Formula; Symmetry; System; measured; Method; Remark; Result
cubic Laves phase LaOs₂; -; -; volume 19.29 Å³/atom (diffraction); PET-OMat-S (machine-learned potential); -; V/N 19.5 A^3/atom
tetragonal oxygen (O); I4/mmm, no. 139; at 2 GPa; -; rev-vdW-DF2; -; V/N 10.1 A^3/atom
tetragonal Ca₂MgHgP₄; I-4m2, no. 119; -; -; MACE-MPA-0 (machine-learned potential); without LO-TO splitting; highest optical phonon frequency at Γ 296 cm⁻¹
Sr2PdAl; R3m; -; -; DFT-LDA; -; lowest optical phonon frequency at Γ (imaginary shown as negative) 70.42 cm⁻¹
orthorhombic BaPbSn₂O₆; Amm2, no. 38; (001) biaxial strain, ε = +1%; -; r2SCAN meta-GGA; -; electron effective mass 0.30 m₀
Cs2NaRhF6; Fm-3m; -; -; DFT (PBEsol); -; V/N 16.4 A^3/atom
VF3; C2/m; -; -; r2SCAN+D3(BJ); -; ⟨dNN⟩ (F site, 2-fold coordination) 1.949 Å
WTaCo8Al2; P3m1; -; -; PET-OMat-S (machine-learned potential); -; "Hill shear modulus 80.39 GPa; aggregate Young's modulus Y (VRH) 211.9 GPa; elastic stiffness constant C11 325.5 GPa; elastic stiffness constant C12 136.6 GPa; elastic stiffness constant C13 121.2 GPa; elastic stiffness constant C33 337.1 GPa"
tetragonal CrAu₂; I4/mmm, no. 139; -; -; MN15-L; -; calculated energy gap 0.00 eV
tetragonal Ti₃Pt₄Bi₄; I-42m, no. 121; (100) biaxial strain, ε = -1%; -; evGW0@r2SCAN; -; calculated energy gap 0.66 eV
monoclinic Cu₂Ag; C2/m, no. 12; -; -; EAM (force field); -; lowest optical phonon frequency at Γ (imaginary shown as negative) 52.33 cm⁻¹
rhombohedral Lu₄Si₃GeO₁₄; R-3m, no. 166; -; -; DFT (PBEsol); -; V/N 10.0 A^3/atom
monoclinic LiP₂VS₆; P2/c, no. 13; -; -; r2SCAN+D3(BJ); not the ground state; "average DOS within approximately ±0.4 eV of the Fermi level 0.158 states/eV per atom; spin polarization around the Fermi energy 98.21 %; largest single-site spin moment (m_max) 1.876 μ_B"
beta-CeZnPO; -; (10-10) biaxial strain, ε = +0.75%; -; DFT (PBEsol); -; V/N 17.1 A^3/atom
NiIrCu6; P4/mmm; +2% biaxial strain in the (001) plane; -; r2SCAN meta-GGA; -; lattice strain Δd/d0 of the (001) planes -3.712 %
triclinic C₄N₅Se₃; P-1, no. 2; (001) biaxial strain, ε = -1%; -; r2SCAN+D3(BJ); doubtful: the average over energy may be far from the value at the Fermi level itself, and can even change the other way; average DOS within approximately ±0.4 eV of the Fermi level 0.182 states/eV per atom